First-principles data

SnSiO4 [Pmn21] by DFT-PBE → computed band gap 1.8 eV
CdMgMo2O8 [P2] by DFT-HSE06 → computed band gap 3.8 eV
HfWO4 [Cmmm, #65], (100) surface plane, slab thickness = 10.1 Å by DFT (LDA) → computed band gap 0.0 eV
Fe2CoNiB2 [Fmm2, #42] by DFT-PBE → computed band gap 0.0 eV
Ag2S [Cmcm] by DFT-PBEsol → computed band gap 0.9 eV [experimental value: Ag2S (P21/c): band gap = 1.1 eV (approximate)]
WTeS [C2/m], sheet, 2 layers by HSE06@PBE → computed band gap 1.4 eV
Zn4SeSTe2 [P-42m] by HSE06@PBE → computed band gap 1.9 eV
NaAgCl2 [P4/mmm], (110) surface, 11.0 Å film by HSE06@PBE → computed band gap 3.0 eV
Na2In3SnPb2 [Pmmm, #47] by DFT-PBE → computed band gap 0.0 eV
Sc2InN3 [P-3m1, #164], (10-10) surface plane, slab thickness = 14.0 Å by DFT-HSE06 → computed band gap 0.8 eV
HfMoCN [P3m1], (11-20) surface, 9.0 Å film by DFT-r2SCAN → computed band gap 0.0 eV
RuNiAl2 [P4/mmm, #123], (110) surface plane, slab thickness = 10.5 Å by LDA (VWN) → computed band gap 0.0 eV
CuInSeS [Cc] by DFT-r2SCAN → computed band gap 0.3 eV [experimental value: CuInSeS (I-42d): band gap = 1.25 eV (powder, diffuse reflectance)]
HfTiV2O8 [P2, #3] by DFT-PBEsol → computed band gap 0.0 eV
Bi2O2Se (bismuth oxyselenide) [I4/mmm, #139], (100) surface plane, slab thickness = 7.7 Å by DFT-PBEsol → computed band gap 1.4 eV
2H-SnS2 [P-3m1], sheet, 2 layers by PBE+D3(BJ) → computed band gap 1.5 eV [experimental value: SnS2 (P-3m1): band gap = 2.27 eV (monolayer)]